How well do first-principles methods describe C8H12FeKN8 (C2/c)?

Volume: calculated: r²SCAN+rVV10 11.02 Å³/atom | lab: 11.71 Å³/atom (193 K, diffraction)